{"formula": "YScTl2Se4", "sg": "P2/m, no. 10", "xc": "rSCAN", "theoretical minimum direct band gap [eV]": 1.115}
{"formula": "FeSi-type RuSi", "sg": "P213", "case": "+1.6% uniaxial strain along [110]", "measured": "unstrained RuSi (P213): band gap = 0.31 eV (activated resistivity)", "xc": "r2SCAN", "theoretical minimum direct band gap [eV]": 0.376}
{"formula": "PtSe2", "sg": "R-3m, no. 166", "xc": "rev-vdW-DF2", "theoretical minimum direct band gap [eV]": 0.563}
{"formula": "Mg2Pb2SnSe5", "sg": "I4/mmm, no. 139", "case": "pressure: 2 GPa", "xc": "HSE06", "theoretical minimum direct band gap [eV]": 0.492}
{"formula": "C28H16N2", "sg": "C2/c, no. 15", "case": "pressure: 1.5 GPa", "xc": "rVV10", "theoretical minimum direct band gap [eV]": 1.470}
{"formula": "Ga2TeSe", "sg": "P-3m1", "case": "at 2 GPa", "measured": "GaTe0.5Se0.5 (alloy, monoclinic, C2/m): band gap = 1.8 eV (nanostructure, photoluminescence)", "xc": "rev-vdW-DF2", "remark": "doubtful: the gap is so narrow that the bands may be crossed or inverted", "theoretical minimum direct band gap [eV]": 0.137}
{"formula": "Ag2HfBr5I", "sg": "I4mm, no. 107", "xc": "M11", "theoretical minimum direct band gap [eV]": 7.508, "median optical transition energy [eV]": 13.30}
{"formula": "Zn2TeSO8", "sg": "P-4m2", "xc": "HSE06", "theoretical minimum direct band gap [eV]": 4.476}
{"formula": "C8H8N4O2", "sg": "P21/c, no. 14", "xc": "DD-RSH-CAM", "theoretical minimum direct band gap [eV]": 7.558}
{"formula": "Na2LiCa6N3Se3", "sg": "C2/m, no. 12", "case": "(100) in-plane biaxial strain of +3%, no out-of-plane cell relaxation", "xc": "HSE06", "theoretical minimum direct band gap [eV]": 1.716}
{"formula": "NiAs-type BaO", "measured": "BaO (NaCl type, Fm-3m): smallest direct gap = 3.98 eV (single crystal, 2 K, direct gap at X point)", "xc": "revM06", "theoretical minimum direct band gap [eV]": 5.431, "median optical transition energy [eV]": 11.02}
{"formula": "ZrMo2Se8", "sg": "P-3m1, no. 164", "xc": "HSE03+SOC", "theoretical minimum direct band gap [eV]": 0.545, "harmonic average of the effective mass of holes over crystal directions [m0]": 0.492}